Simulation summary

DFT (PBEsol) run on TaNb3O8 (space group C2/m), at a pressure of 5 GPa finished: lattice constant a = 9.809 Å, lattice constant b = 5.721 Å, lattice constant c = 4.894 Å, density = 7.106 g/cm³, mean distance to the nearest neighbour = 1.995 Å, shortest distance from O to its first shell of neighbours = 1.987 Å
DFT (LDA) run on CdZnO2 (space group P3m1) finished: lattice constant a = 3.324 Å, lattice constant c = 5.583 Å, density = 6.522 g/cm³, mean distance to the nearest neighbour = 1.991 Å
DFT (PBEsol) run on MgMn4O8 (space group R-3m) finished: lattice constant a = 5.588 Å, lattice constant c = 14.89 Å, density = 4.604 g/cm³, mean distance to the nearest neighbour = 1.922 Å
DFT (PBE) run on GeBiGaS4 (space group I-4m2), at a pressure of 1.5 GPa finished: lattice constant a = 5.431 Å, lattice constant c = 10.36 Å, density = 5.212 g/cm³, mean distance to the nearest neighbour = 2.573 Å, longest distance from S to its first shell of neighbours = 2.726 Å, change in volume = -2.769 %
DFT (PBEsol) run on K2HgO2 (space group I4/mmm), -3% biaxial strain in the (110) plane finished: lattice constant a = 3.857 Å, lattice constant c = 13.45 Å, density = 5.166 g/cm³, mean distance to the nearest neighbour = 2.175 Å, shortest distance from K to its first shell of neighbours = 2.513 Å, longest distance from K to its first shell of neighbours = 2.811 Å; vs lab value: unstrained K2HgO2 (I4/mmm): a = 3.92, c = 13.974 Å (diffraction)
DFT (PBEsol) run on PtCo3SnS2 (space group R-3m) finished: lattice constant a = 5.176 Å, lattice constant c = 13.11 Å, density = 9.087 g/cm³, mean distance to the nearest neighbour = 2.273 Å, shortest distance from Co to its first shell of neighbours = 2.136 Å, longest distance from Co to its first shell of neighbours = 2.136 Å
DFT (PBE) run on MnCu4Al5 (space group Imma) finished: lattice constant a = 3.442 Å, lattice constant b = 3.928 Å, lattice constant c = 39.83 Å
rev-vdW-DF2 run on NbWTe4 (space group P-6m2) finished: lattice constant a = 3.616 Å, lattice constant c = 13.95 Å, density = 8.276 g/cm³, mean distance to the nearest neighbour = 2.777 Å
PBE+U run on MnNiV2O6 (space group P-1) finished: lattice constant a = 5.150 Å, lattice constant b = 5.245 Å, lattice constant c = 7.555 Å
PBE+U run on LiMn2O3F (space group Pnma) finished: lattice constant a = 5.846 Å, lattice constant b = 6.127 Å, lattice constant c = 8.764 Å
DFT (PBEsol) run on GeSiO4 (space group P321), +2% strain applied along the [0001] axis finished: lattice constant a = 5.063 Å, density = 2.692 g/cm³, shortest distance from Si to its first shell of neighbours = 1.631 Å, longest distance from Si to its first shell of neighbours = 1.632 Å, mean transverse strain = -0.806 %
DFT (r2SCAN) run on Ge2BiSbS5 (space group Cm) finished: lattice constant a = 12.39 Å, lattice constant b = 5.517 Å, lattice constant c = 8.692 Å, density = 4.713 g/cm³, mean distance to the nearest neighbour = 2.467 Å, β of the conventional cell = 131.0 °